Simulation summary

When orthorhombic KAg₂I₃ (Cmcm) is calculated with DFT (PBEsol), the mean atomic volume is 36.0 A^3/atom.
In the lab, KTaO3 (Pm-3m) shows a volume of 12.69 Å³/atom (298 K, diffraction). We ran r2SCAN+rVV10 on KTaO3 (Cmcm) and found that its mean atomic volume is 19.7 A^3/atom.
Experiment gives ZrGeO4 (I41/a) a volume of 10.41 Å³/atom (diffraction). We ran DFT (PBEsol) on ZrGeO4 (I-4m2) and found that its mean atomic volume is 12.4 A^3/atom.
When rhombohedral Al₈AsP₃Sb₄ (R3m) (uniaxial strain ε = +3% along [11-20]) is calculated with SevenNet-0 (machine-learned potential), the mean atomic volume is 25.5 A^3/atom.
Measurements on CaCd2Sb2 (P-3m1) find a volume of 28.44 Å³/atom (diffraction). We ran DFT (r2SCAN) on CaCd2Sb2 (P-3m1) and found that its mean atomic volume is 29.0 A^3/atom.
When hexagonal WReS₄ (P-6m2) (at a pressure of 6 GPa) is calculated with r2SCAN+rVV10, the mean atomic volume is 16.4 A^3/atom.
We ran DFT (LDA) on tetragonal Cs₄TiSnCl₁₂ (P4/mmm) (at a pressure of 2 GPa) and found that its mean atomic volume is 25.3 A^3/atom.
We ran MACE-MPA-0 (machine-learned potential) on rhombohedral In₃Al₂As₄Sb (R3m) and found that its mean atomic volume is 28.2 A^3/atom.